Computed values

compound, space group, case, theory, calculated Eg^dir [eV], measured
Cu1 Hf1 O6 Sc1 Ti1, R3, -, PBE0, 3.484, -
Ge1 S1 Sn1 Te1, R3m, +2.25% shear deformation between [1-100] and [0001], LDA, 0.291, -
Bi2 S4 Zn1, -, 2D form, r²SCAN, 1.788, -
Al1 Ga1 In2 N4, P3m1, under biaxial strain of +1% in the (11-20) plane, HSE06@PBE, 1.397, -
orthorhombic magnesium germanium nitride, -, under biaxial strain of -0.75% in the (001) plane, HSE06@PBE, 4.009, "MgGeN2 (Pna21): band gap = 4.28 eV (film, optical transmittance)"
W2SSe3, -, sheet, HSE06@PBE, 2.193, -
Mg1 S4 Zn3, P3m1, "+1.5% (0001) biaxial strain, out-of-plane dimension fixed", HSE, 3.469, "Zn0.75Mg0.25S (alloy, P63mc): band gap = 3.95 eV (film, 300 K, optical transmission)"
Ag1 Bi1 Cl1 N1, R3m, -, rev-vdW-DF2, 1.340, -
Al1 In1 N2, I-42d, under biaxial strain of +2.4% in the (001) plane, MS2, 1.347, "Al0.5In0.5N (alloy, wurtzite, P63mc): optical gap = 2.56 eV (film, sputtered on sapphire, degenerate n-type 10^20-10^21 cm-3, Burstein-Moss shifted)"
Al2 Se1 Te1, -, 2D form, rev-vdW-DF2, 1.874, -
Cd1 K1 Sb1, P4/nmm, "-3% (001) biaxial strain, out-of-plane dimension fixed", B3LYP, 0.842, -
AlGa2N3, Cmc21, -, GGA-PBEsol, 2.664, "AlGa2N3 (alloy, P63mc): band gap = 4.09 eV (film, photoluminescence peak)"